Computed values

Formula  Space group  System  Theory  Remark  Result  expt.
hexagonal NbCo2  P63/mmc, No. 194  biaxial ε∥ = -3%, (10-10) plane  PET-OMat-S (machine-learned potential)  -  strain-induced change in total energy 29.30 meV per atom; mean in-plane normal stress in the tension-positive convention -13.12 GPa  -
orthorhombic CuGaO2  Pna21, No. 33  -1.6% [001] uniaxial strain  CAM-B3LYP  -  strong optical absorption onset E_onset at 10 μm⁻¹ 4.590 eV; optical reflectance for 589 nm light 9.558 %; index of refraction n for 589 nm light 1.895; Im(ñ) at 589 nm 0.000; index of refraction n for 193 nm light 2.062; Im(ñ) at 193 nm 0.447  -
rhombohedral SiP  R3m, No. 160  -  r2SCAN+D3(BJ)+SOC  -  calculated minimum direct energy gap 2.195 eV  SiP (Cmc21): band gap 1.71 eV
rhombohedral Ti4MnSe8  R-3m, No. 166  -  PET-OMat-S (machine-learned potential)  -  mean atomic volume 21.9 A^3/atom  -
monoclinic Sr5LaN4  C2/m, No. 12  biaxial ε∥ = -0.5%, (100) plane  OFR2  doubtful: the average over energy may be far from the value at the Fermi level itself, and can even change the other way  DOS within ~0.2 eV of EF 0.332 states/eV per atom  -
LaSc3O6  Imm2  -  SevenNet-0+D3(BJ) (machine-learned potential)  without LO-TO splitting  highest phonon wavenumber at q = 0 (without LO–TO splitting) 682 1/cm  -
trigonal IrCo4Ni  P3m1, No. 156  -  MACE-MPA-0 (machine-learned potential)  -  bulk modulus K 224 GPa  -
In4AlN4Sb  R3m  +1% biaxial strain in the (0001) plane  r²SCAN  -  a 3.414 Å; length of lattice vector c 52.98 Å; crystal density 6.187 g/cc; mean NN distance 2.154 Å; shortest center-to-vertex distance in the Al coordination polyhedron 1.861 Å; maximum first-shell Al–neighbour separation r_max 2.037 Å  -
tetragonal EuCu2Si2  I4/mmm, No. 139  at 16 gigapascals  PBEsol+U  -  DOS within ~0.2 eV of EF 0.594 states/eV per atom; spin polarization near the Fermi level 57.91 %; maximum local spin moment 6.307 μ_B  -
A15 Zr3Au  -  biaxial ε∥ = -1%, (110) plane  PBEsol  -  mean atomic volume 20.0 A^3/atom  unstrained Zr3Au (Pm-3n): volume 20.64 Å³/atom (diffraction)
trigonal KLaFeCl6  P312, No. 149  -  WC  doubtful: it includes the strain energy of another functional's geometry  E_f -1.92 eV atom⁻¹  -
monoclinic Pb3STeSe  C2/m, No. 12  -  MACE-MPA-0 (machine-learned potential)  -  mean atomic volume 31.0 A^3/atom  -
tetragonal BaF2  P4/nmm, No. 129  -1.5% [110] uniaxial strain  HSE06  -  a 4.034 Å; length of lattice vector c 6.754 Å; crystal density 5.300 g/cc; mean NN distance 2.609 Å; shortest center-to-vertex distance in the Ba coordination polyhedron 2.594 Å; maximum first-shell Ba–neighbour separation r_max 3.008 Å  unstrained BaF2 (phase not stated): density 4886 kg/m³, or 4.886 g/cm³ (single crystal, cubic m3m)
orthorhombic VMnCoNi  Pmmm, No. 47  -  PBEsol+DMFT  -  largest local d moment surviving at long times in the paramagnet 1.209 μ_B; instantaneous d-shell moment (maximum over sites) 2.292 μ_B; quasiparticle mass enhancement factor m*/mb 2.180  -
MoSeTe  Cm  -  rev-vdW-DF2  -  reciprocal of the direction-averaged inverse hole effective mass 1.298 mₑ  -
trigonal HfPtS3Te  P3m1, No. 156  -  r2SCAN+rVV10  -  a 3.696 Å; length of lattice vector c 11.62 Å; crystal density 7.214 g/cc; mean NN distance 2.530 Å; shortest center-to-vertex distance in the Hf coordination polyhedron 2.545 Å; maximum first-shell Hf–neighbour separation r_max 2.564 Å  -
hexagonal NaNi2Ga  P63/mmc, No. 194  -  HISS  -  mean atomic volume 17.9 A^3/atom  -
monoclinic Cs2Pb2STe2  C2/m, No. 12  -  HSE06  -  mean atomic volume 45.3 A^3/atom  -
trigonal Lu2CN2O2  P-3m1, No. 164  -  PBEsol  without LO-TO splitting  highest phonon wavenumber at q = 0 (without LO–TO splitting) 2118 1/cm  -
LaRu2Ga  Cmcm  on the lattice of LaRu2Si  BLYP  -  DOS within ~0.2 eV of EF 0.700 states/eV per atom  -
orthorhombic ZrPdAl  Imma, No. 74  -  EAM (force field)  -  bulk modulus K 140 GPa  -
Cs2Te3  Cmc21  +2% uniaxial strain along [100]  PBEsol  -  calculated minimum direct energy gap 0.531 eV  -
trigonal ZnSb2O6  P-31m, No. 162  -  N12  -  static dielectric constant 13.7  -
hexagonal FeCo3  P-6m2, No. 187  -  HSE06  -  net magnetization 2.20 μB/atom  -